Crystal  Symmetry  Case  Functional  Remark  Result  expt.
SnGeSi2O8  Pmmm  -  MACE-MPA-0 (machine-learned potential)  -  compression modulus 222 GPa  -
ScGaGeO  R-3m, #166  -  MACE-MPA-0 (machine-learned potential)  doubtful: it relaxed to a cell whose proportions differ from the given one's by over 8%  V/N 17 Å³/atom  -
boron nitride  P-6m2, #187  -  r2SCAN+rVV10  -  ρ 2.357 g cm⁻³; average distance from each atom to its closest neighbor 1.445 Å; lattice parameter along the a axis 2.502 Å; cell length c 6.450 Å; min. NN distance for B 1.445 Å  a = 2.504, c = 6.661 Å (α, hexagonal); BN (zincblende, F-43m): density 3.45 g/cm³ (experimental, not X-ray)
Sr2ScMnO5F  Pmmm, #47  at the lattice parameters of Sr2GaMnO5F  HSEsol  -  maximum local spin moment 2.446 μB  -
hcp platinum  P63/mmc, #194  -  LDA (VWN)  -  electronic DOS in a window of about ±0.2 eV centered on the Fermi energy 1.716 states/eV per atom; Fermi velocity averaged over the Fermi surface 3.574 10⁵ m/s  -
LaAg2In  Fm-3m  +1.5% biaxial strain in the (110) plane  DFT-r2SCAN  -  ρ 8.242 g cm⁻³; average distance from each atom to its closest neighbor 3.086 Å; shortest In–neighbor distance in the first coordination shell 3.072 Å; longest In bond length in the first coordination shell 3.193 Å; out-of-plane strain ε⊥ for the (110) orientation -1.639 %  -
BaSrZrTiO6  Pmmm, #47  -  DFT-r2SCAN  -  average electron effective mass 0.66 m_0  -
HfZrN2F2  P-4m2, #115  ε_[110] = +1%, uniaxial  GLLB-SC  -  computed direct band gap 6.205 eV  -
Ca2ScVO6  I4/m, #87  (001) biaxial strain, ε = +1%  DFT (LDA)  -  computed direct band gap 1.640 eV  -
CsLaZr2Se6  P-6m2, #187  -  DFT-PBEsol  -  enthalpy of formation -1.3 eV atom⁻¹  -
β-Mn2V2O7  C2/m  -1.5% uniaxial strain along [100]  DFT-r2SCAN  -  lattice parameter along the a axis 6.294 Å; unit cell dimension b 8.763 Å; cell length c 5.031 Å; ρ 3.957 g cm⁻³; average distance from each atom to its closest neighbor 1.797 Å; shortest Mn–neighbor distance in the first coordination shell 2.050 Å  Mn2V2O7 (beta, monoclinic, C2/m): a = 6.713, b = 8.725, c = 4.969 Å (diffraction, on the paper's own axes); unstrained Mn2V2O7 (thortveitite type, C2/m): density 3.8 g/cm³ (X-ray)
Th2FeS5  C2/c  spins ferromagnetic  DFT (LDA)  doubtful: it includes the strain energy of another functional's geometry  enthalpy of formation -1.7 eV atom⁻¹  -
WMo3S8  Pmm2  -  DFT-PBE  -  directionally averaged hole effective mass (harmonic mean) 0.701 m_0  -
GaBNSb  Pmm2, #25  at the lattice parameters of AlBNSb  DFT-r2SCAN  -  computed bandgap 0.0 eV  -
rock-salt ScP  Fm-3m  at 4 GPa  DFT-PBE  without LO-TO splitting  maximum zone-center phonon frequency (no LO-TO splitting) 326 cm⁻¹  -
Mg2Zn2S3Se  P3m1, #156  (0001) biaxial strain, ε = -0.8%  DFT-PBEsol  -  total (electronic + ionic) dielectric constant 8  -
potassium hexachlorotellurate(IV)  Fm-3m, #225  pressure: 1 GPa  PBE+D3(BJ)-ATM  -  V/N 27 Å³/atom  K2TeCl6 (Fm-3m) at ambient pressure: volume 28.96 Å³/atom (diffraction)
Y2ScGaAlN5  Cm  +0.75% uniaxial strain along [100]  PET-OMAD-S (machine-learned potential)  -  V/N 12 Å³/atom  -
HfZr3C3N  R3m, #160  -  MS2  -  electronic DOS in a window of about ±0.2 eV centered on the Fermi energy 0.160 states/eV per atom  -
Mn2SeTe  P2/m  -1.5% uniaxial strain along [001]  DFT-PBE  -  maximum local spin moment 4.050 μB; E(ε) − E(0) 1.945 meV per atom; uniaxial normal stress (compression negative) -1.680 GPa  -
GaAl2AsSb2  P3m1  -1.5% biaxial strain in the (0001) plane  DFT-r2SCAN  -  V/N 26 Å³/atom  -
LiRhPtBi  F-43m, #216  -  PET-OMAD-S (machine-learned potential)  without LO-TO splitting  maximum zone-center phonon frequency (no LO-TO splitting) 348 cm⁻¹  -
TiRuIr2O8  Pmmm  +2% biaxial strain in the (001) plane  LAK  -  computed bandgap 0.0 eV  -
Hf3S4Se2  -  two-dimensional crystal, strained +1.5% along both in-plane axes  DFT-r2SCAN  doubtful  ionization potential (IP) 6.4 eV  -
Ti2CS2  I4/mmm, #139  pressure: 2 GPa  DFT (LDA)  -  V/N 15 Å³/atom  -
anatase titanium(IV) oxide  -  -  GW (G₀W₀@PBE)  -  computed direct band gap 3.965 eV  smallest direct gap 3.5 eV (anatase)
In2AlP2Sb  I-4m2, #119  -  DFT (LDA)  doubtful: the gap is so narrow that the bands may be crossed or inverted  computed bandgap 0.1 eV  -
KGdCr2O6  P4/mmm, #123  (001) biaxial strain, ε = -4.5%  SCAN  -  net spin moment 1.1 μB per atom  -
GeBi2S2Te2  -  two-dimensional crystal, strained +1.5% along both in-plane axes  rSCAN  doubtful  ionization potential (IP) 5.5 eV  -
beta-tin germanium  I41/amd, #141  -  GFN1-xTB (tight binding)  -  V/N 19 Å³/atom  Ge (Fd-3m): volume 22.63 Å³/atom (diffraction)
CdHgSnS4  I-4, #82  -  DFT-PBEsol  -  enthalpy of formation -0.4 eV atom⁻¹  -
Ag2YInS4  I-4, #82  -  DFT (LDA)  -  Voigt–Reuss–Hill shear modulus 8.96 GPa; Young's modulus E in the Hill approximation 25.74 GPa; c11 71.17 GPa; c12 61.47 GPa; c13 65.48 GPa  -